First-principles data

NiF2 (P42/mnm) (on the lattice of MnF2) was studied in SevenNet-l3i5 (machine-learned potential), where its bulk modulus B0 equals 61 GPa. Experimentally, unstrained NiF2 (rutile, P42/mnm) has a bulk modulus of 120.71 GPa (300 K, adiabatic, Hill average from single-crystal elastic constants, ultrasonic pulse). Within DFT (PBEsol), In₃GaO₆ (R3, no. 146) (-1.6% equibiaxial strain in (0001)) is found to have a unit-cell parameter a of 5.294 Å, a lattice parameter c of 14.42 Å, a density ρ of 7.261 g/cm^3, an average nearest-neighbor distance ⟨dNN⟩ of 2.033 Å, a shortest O–neighbor distance in the first coordination shell of 1.958 Å and a maximum distance from O to its first-shell neighbors of 2.257 Å. Within EAM (force field), Co3Pt2Pd (P4/mmm) is found to have a G_VRH of 66.06 GPa, an E_VRH of 180.0 GPa, an elastic tensor component C11 of 326.6 GPa, an elastic tensor component C12 of 145.5 GPa, an elastic tensor component C13 of 194.4 GPa and an elastic tensor component C33 of 247.3 GPa. TiTa (R3̄m, no. 166) was studied in r2SCAN meta-GGA, where its DOS within ~0.2 eV of EF equals 1.387 states/eV per atom and its average Fermi velocity equals 4.235 10⁵ m/s. Within r2SCAN meta-GGA, tetragonal rutile tin dioxide is found to have an elastic tensor component C33 of 434.8 GPa, an elastic tensor component C44 of 99.98 GPa and a VRH Poisson's ratio of 0.293. When it is measured, the C33 is 449.6 GPa (single crystal), the C44 is 103.1 GPa (cassiterite (rutile structure), 298 K) and the Poisson's ratio is 0.29 (298 K). Within SevenNet-0 (machine-learned potential), LuRu3C (Pm-3m) (+2.4% biaxial strain in the (110) plane) is found to have a V/N of 14 Å^3/atom. Within PET-OMat-S (machine-learned potential), HZO (HfZrO₄) (Pmmn, no. 59) ((001)-plane biaxial strain: +1.6%, cell clamped out of plane) is found to have an energy relative to the unstrained structure of 10.15 meV atom⁻¹ and an average in-plane normal stress (+ tensile, − compressive) of 8.578 GPa. Within SevenNet-0 (machine-learned potential), LaCuAl₃ (I4mm, no. 107) (remark: without LO-TO splitting) is found to have a highest phonon wavenumber at q = 0 (without LO–TO splitting) of 294 1/cm. CoNi₂Pd (P3m1, no. 156) (cell parameters taken from CoNi₂Cu) was studied in DFT (PBEsol), where its average nearest-neighbor distance ⟨dNN⟩ equals 2.398 Å and its avg. NN distance at the Pd site (12 neighbors) equals 2.515 Å. NaMo6Se8 (R-3) (-2.4% biaxial strain in the (0001) plane) was studied in GFN1-xTB (tight binding), where its V/N equals 20 Å^3/atom. In experiments on unstrained NaMo6Se8 (R-3), the volume is 20.66 Å³/atom (300 K, diffraction). Within DFT (PBEsol), PtNiGeSi (Pmn2₁, no. 31) (+2.25% equibiaxial strain in (100)) is found to have a unit-cell parameter a of 3.428 Å, a cell parameter along the b axis of 5.571 Å, a lattice parameter c of 6.008 Å, a density ρ of 10.26 g/cm^3, an average nearest-neighbor distance ⟨dNN⟩ of 2.379 Å and a shortest Ni–neighbor distance in the first coordination shell of 2.417 Å. Within HSE06@PBE, AgLiBeS₂ (I4̄m2, no. 119) is found to have a computed minimum direct energy gap of 3.366 eV.